Computed values

Compound  Space group  Case  Method  Remark  Highest-frequency Γ mode without LO–TO splitting [cm^-1]  measured
β-GaSe  P63/mmc  -1.5% biaxial strain in the (0001) plane  PBE+D3(BJ)  without LO-TO splitting  316  unstrained GaSe (hexagonal layered (beta), P63/mmc): highest zone-centre phonon 306.4 cm⁻¹ (single crystal, Raman scattering)